Compound  Space group  Case  Functional  Computed direct gap E_g^dir [eV]  measured
potassium trihydrogen selenite (KH3Se2O6)  Pbcn  geometry: r2SCAN-rVV10  G₀W₀@HSE06  8.02  optical gap 4.88 eV (single crystal, 293 K, optical absorption edge)
Ba2InSe5Y  Cmc21  -  B3LYP  2.39  band gap 2.31 eV (powder, diffuse reflectance)